Calculated properties

[r²SCAN] ordered Cd₀.₅Zn₀.₅SnO₃ (R3): formation energy from the elements = -1.67 eV atom⁻¹
[PET-MAD-S 1.6 (machine-learned potential)] LiSAF (P312): formation energy from the elements = -3.89 eV atom⁻¹
[PBE+U] CaMnCO5 (Cm): formation energy from the elements = -2.20 eV atom⁻¹
[PBE+D3(BJ)] ordered AlAs₀.₂₅P₀.₇₅ (P4̄3m): formation energy from the elements = -0.58 eV atom⁻¹
[PET-OMAD-S (machine-learned potential)] Sc₃In₂BN₆ (P3m1): formation energy from the elements = -0.70 eV atom⁻¹
[GGA-PBEsol] AgCuSn₈ (C222): formation energy from the elements = 0.01 eV atom⁻¹
[PET-MAD-S 1.6 (machine-learned potential)] ordered AlSb₀.₇₅As₀.₂₅ (P4̄3m): formation energy from the elements = -0.33 eV atom⁻¹
[GGA-PBE] cubic Laves phase Au₂Bi: formation energy from the elements = -0.05 eV atom⁻¹
[GGA-PBE] WMoCo6 (P-6m2): formation energy from the elements = -0.04 eV atom⁻¹
[LDA] hafnium silicate (P2₁/c) (remark: doubtful: it includes the strain energy of another functional's geometry): formation energy from the elements = -3.40 eV atom⁻¹; vs experiment: HfSiO4 (I41/amd): formation enthalpy -2050 kJ/mol (powder, 298 K, drop solution calorimetry)
[GGA-PBE] In₂GaP₃ (P3m1) (remark: doubtful: it includes the strain energy of another functional's geometry): formation energy from the elements = -0.28 eV atom⁻¹
[GGA-PBEsol] SnSi₂Ge₃ (Cc) (remark: doubtful: it includes the strain energy of another functional's geometry): formation energy from the elements = 0.05 eV atom⁻¹
[GGA-PBE] Dy2Co3Ga7Ge2 (Cmcm): formation energy from the elements = -0.45 eV atom⁻¹
[PET-OMat-S (machine-learned potential)] Ag₅CuSn₂ (Pmm2): formation energy from the elements = 0.01 eV atom⁻¹
[r²SCAN+rVV10] cadmium sulfide (P6̄m2): formation energy from the elements = -0.54 eV atom⁻¹; vs experiment: CdS (α (hexagonal), P63mc): formation enthalpy -162 kJ/mol, or -0.84 eV/atom (298 K)
[LDA] Si₆C₅Ge (R3) (remark: doubtful: it includes the strain energy of another functional's geometry): formation energy from the elements = 0.04 eV atom⁻¹